Computed values

Calculations on TiMoC$_2$ (space group #160) with HSE06 yield a formation energy of -0.62 eV/atom.
With PET-OMAD-S (machine-learned potential), we obtain for W$_3$TiV$_2$C$_6$ (space group #156) a formation energy of -0.25 eV/atom.
Measurements on Ca3SnO (Pm-3m) find a volume of 22.59 Å³/atom (diffraction). Calculations on antiperovskite Ca$_3$SnO (space group #221) with PET-MAD-S 1.6 (machine-learned potential) yield a volume of 22.4 Å³/atom.
Calculations on Bi$_2$O$_2$Se (space group #139) (+3% shear strain between [001] and [110]) with HSE06 yield a calculated smallest direct gap of 2.189 eV, an energy relative to the unstrained cell of 0.603 meV/atom and a shear stress of 0.386 GPa.
Calculations on Ga$_4$SnSb$_2$S (space group #121) with LDA yield a volume of 25.8 Å³/atom.
With r²SCAN, we obtain for Zn$_3$SnS$_2$Se$_2$ (space group #65) a density of 5.729 g/cm³, a mean distance to the nearest neighbour of 2.608 Å, a lattice constant a of 7.679 Å, a lattice constant b of 10.57 Å, a lattice constant c of 3.833 Å and a mean distance from the Zn site to its 6 nearest neighbours of 2.655 Å.
With PBEsol, we obtain for In4NP3 (space group Cm) a volume of 22.6 Å³/atom.
Calculations on Zn$_3$TaVO$_8$ (space group #36) with LDA+U (remark: doubtful) yield an electron effective mass of 4.38 m_e.